Simulation summary

Task: estimate the Stillinger-Weber (force field) result for Hg6S2Se3Te in Pm.
Answer: compression modulus 54 GPa

Q: What does PET-OMAD-S+D3(BJ) (machine-learned potential) give for Ga2InS3 in No. 12?
A: The compression modulus is 36 GPa.

Q: What does SevenNet-0 (machine-learned potential) give for Ga3Sc5N7P in P3m1?
A: The compression modulus is 132 GPa.

Task: estimate the PBEsol result for BeCd4S5 in No. 119.
Answer: compression modulus 67 GPa

Q: What does MACE-MPA-0 (machine-learned potential) give for La3Al4Ge2 in C2/m?
A: The compression modulus is 68 GPa.

Task: estimate the LDA result for NOSb in No. 24.
Answer: compression modulus 22 GPa

Task: estimate the r²SCAN+D3(BJ) result for GaGeSbSe in No. 156.
Answer: compression modulus 28 GPa

Task: estimate the PET-OMat-S (machine-learned potential) result for Co2MnNiRu4 in No. 38.
Answer: compression modulus 220 GPa

Task: estimate the SevenNet-0 (machine-learned potential) result for TiVSi in P4/nmm (on the lattice of HfVSi).
Answer: compression modulus 100 GPa

Q: What does r2SCAN give for AsBrCa3Cl2 in No. 123?
A: The compression modulus is 40 GPa.

Q: What does MACE-MPA-0 (machine-learned potential) give for Mg2Cd2S3Se in Pmm2?
A: The compression modulus is 50 GPa.

Q: What does SevenNet-0 (machine-learned potential) give for BiKMg2RbSb in No. 39?
A: The compression modulus is 17 GPa.

Q: What does r2SCAN give for Co2CuHf2 in No. 127?
A: The compression modulus is 159 GPa.

Q: What does AM05 give for α-yttrium sulfide fluoride in No. 129?
A: The compression modulus is 115 GPa.

Task: estimate the SevenNet-0 (machine-learned potential) result for LuNi4Ga2Al in R-3m.
Answer: compression modulus 112 GPa

Q: What does rev-vdW-DF2 give for HHgO in No. 12?
A: The compression modulus is 28 GPa.

Q: What does r2SCAN give for Ga2Se7Si2 in No. 12?
A: The compression modulus is 44 GPa.

Q: What does MACE-MPA-0 (machine-learned potential) give for F6FeHf in No. 148?
A: The compression modulus is 33 GPa.

Task: estimate the r2SCAN result for CCrFe2Sn in No. 123.
Answer: compression modulus 136 GPa

Q: What does PET-MAD-S 1.6 (machine-learned potential) give for C2S (Ca2SiO4) in No. 139 (at 16 GPa)?
A: The compression modulus is 239 GPa.
When Ca2SiO4 (P21/c) at ambient pressure is measured, the bulk modulus is 103 GPa (powder).

Task: estimate the r2SCAN result for AlCaPt2 in No. 123.
Answer: compression modulus 126 GPa

Task: estimate the MACE-MPA-0 (machine-learned potential) result for CoTa2Ge2 in C2/m.
Answer: compression modulus 210 GPa

Task: estimate the GFN1-xTB (tight binding) result for Pb4CdTe5 in Immm.
Answer: compression modulus 76 GPa

Task: estimate the MACE-MPA-0 (machine-learned potential) result for Sc2TiInO6 in R3.
Answer: compression modulus 156 GPa

Q: What does PBEsol give for AgAl3NiPtZr3 in No. 174?
A: The compression modulus is 144 GPa.

Task: estimate the PET-OMat-S (machine-learned potential) result for BiCuFe in No. 129.
Answer: compression modulus 70 GPa

Q: What does r2SCAN give for CsHgScCl6 in P312?
A: The compression modulus is 16 GPa.

Q: What does MACE-MPA-0 (machine-learned potential) give for Ag2Al3Cu4Pt in No. 156?
A: The compression modulus is 97 GPa.

Q: What does MACE-MPA-0 (machine-learned potential) give for Mg4O5Sn in No. 79?
A: The compression modulus is 96 GPa.

Q: What does PBEsol give for AgGa2Ta in No. 123?
A: The compression modulus is 151 GPa.

Task: estimate the HSE06 result for GaIn2N5Sc2 in No. 166.
Answer: compression modulus 211 GPa

Task: estimate the PBEsol result for wurtsalt N2ZnZr.
Answer: compression modulus 194 GPa